Calculated properties

Experimentally, AgBiO3 (R-3) has a volume of 14.81 Å³/atom (diffraction). AgBiO3 (space group R-3, no. 148) was studied in r2SCAN+rVV10, where its mean atomic volume equals 14 A^3/atom.